C12H8N2Te4 (space group P-1, #2), ε_biax = -1% in the (001) plane; r²SCAN+D3(BJ); maximum distance from Te to its first-shell neighbors 2.064 angstrom; strain along the (001) plane normal -0.754 %
SrCaPd2Al6 (space group Amm2, #38); r²SCAN+rVV10; electronic density of states near the Fermi level (within about 0.2 eV) 0.386 states/eV per atom
L10 CoPt (space group P4/mmm, #123), shear strain of +1.12% between the [100] and [001] directions; r2SCAN; net magnetic moment μ 1.2 μB/atom; vs measured: unstrained CoPt (P4/mmm): net moment 1.2 μB/atom
TlIn4I5 (space group R-3m, #166); PBEsol0; theoretical min. direct gap 2.197 eV; shear modulus (VRH average) 6.81 GPa; Young's modulus (Voigt–Reuss–Hill average) 18.05 GPa; elastic constant C11 26.56 GPa; elastic constant C12 9.70 GPa; elastic constant C13 15.51 GPa
Sr4PdAu3 (space group Pmm2, #25), +1.5% [001] uniaxial strain; MACE-MPA-0 (machine-learned potential); average volume per atom 30 Å³/atom
HfO (space group P-62m, #189), -3% [11-20] uniaxial strain; LDA; theoretical band-gap energy 0.0 eV
RhAs (space group Pnma, #62), -1.6% [001] uniaxial strain; PBEsol; electronic density of states near the Fermi level (within about 0.2 eV) 0.475 states/eV per atom; strain energy 1.929 meV per atom; σ (uniaxial, tension positive) -2.465 GPa
Al4Te4BrClI2 (space group P1, #1); LAK (remark: doubtful: it includes the strain energy of another functional's geometry); enthalpy of formation -0.9 eV/atom
Eu2SiN2O2 (space group P-3m1, #164); HSE06; largest single-site spin moment (m_max) 5.905 μ_B
MgHg2Zn3Te6 (space group Pmm2, #25), 2 GPa; evGW0@r²SCAN; theoretical band-gap energy 1.7 eV
ordered In0.5Al0.5Te (space group I4/mcm, #140); PBEsol; enthalpy of formation -0.3 eV/atom
Nb7Si (space group I4/mmm), on the lattice of V7Si; LDA; electronic density of states near the Fermi level (within about 0.2 eV) 0.802 states/eV per atom
Ti3FeRh2 (space group P4/mmm); PET-OMat-S (machine-learned potential); bulk modulus B 180 GPa
Sc2Mn2Ga2C (space group C2/m, #12), 20 GPa; PBEsol; electronic density of states near the Fermi level (within about 0.2 eV) 0.511 states/eV per atom
GaAs (space group P2/m, #10); PBEsol; enthalpy of formation 0.1 eV/atom; vs measured: GaAs (F-43m): formation enthalpy -17 kcal/mol, or -0.369 eV/atom (298 K)
GaN (space group P4_2/mnm, #136); r2SCAN; bulk modulus B 185 GPa; vs measured: GaN (P63mc): bulk modulus 180 GPa
Ba2ZnN2 (space group I4/mmm, #139); WC (remark: doubtful: it includes the strain energy of another functional's geometry); enthalpy of formation -0.5 eV/atom
C16H28N2S2Zn (space group C2, #5); DSH; theoretical band-gap energy 4.7 eV
ScBiO4 (space group Cmmm, #65), ε_biax = +1% in the (010) plane; MN12-SX; photon energy at which the absorption coefficient reaches 10 μm⁻¹ 3.284 eV; power reflection coefficient at 589 nm 15.39 %; refractive index at 589 nm 2.291; absorption index k at 589 nm 0.002; refractive index at 193 nm 2.179; absorption index k at 193 nm 0.548
rutile TiO2 (space group P4_2/mnm, #136); LAK; theoretical min. direct gap 2.336 eV; vs measured: smallest direct gap 3.2 eV (rutile)
Nb5Cd2 (space group I4/mmm); PET-OMat-S (machine-learned potential) (remark: without LO-TO splitting); highest-frequency Γ mode without LO–TO splitting 216 cm⁻¹
Nb2MoReSe8 (space group P3m1, #156), -3% (0001) biaxial strain, out-of-plane dimension fixed; r2SCAN; electronic density of states near the Fermi level (within about 0.4 eV) 0.545 states/eV per atom
InAu2Bi (space group P-1); PET-OMat-S (machine-learned potential); average volume per atom 25 Å³/atom
Ca2OsBiO6 (space group R-3, #148); r2SCAN; shear modulus (VRH average) 56.57 GPa; Young's modulus (Voigt–Reuss–Hill average) 148.9 GPa; elastic constant C11 248.4 GPa; elastic constant C12 123.1 GPa; elastic constant C13 84.67 GPa; elastic constant C33 170.9 GPa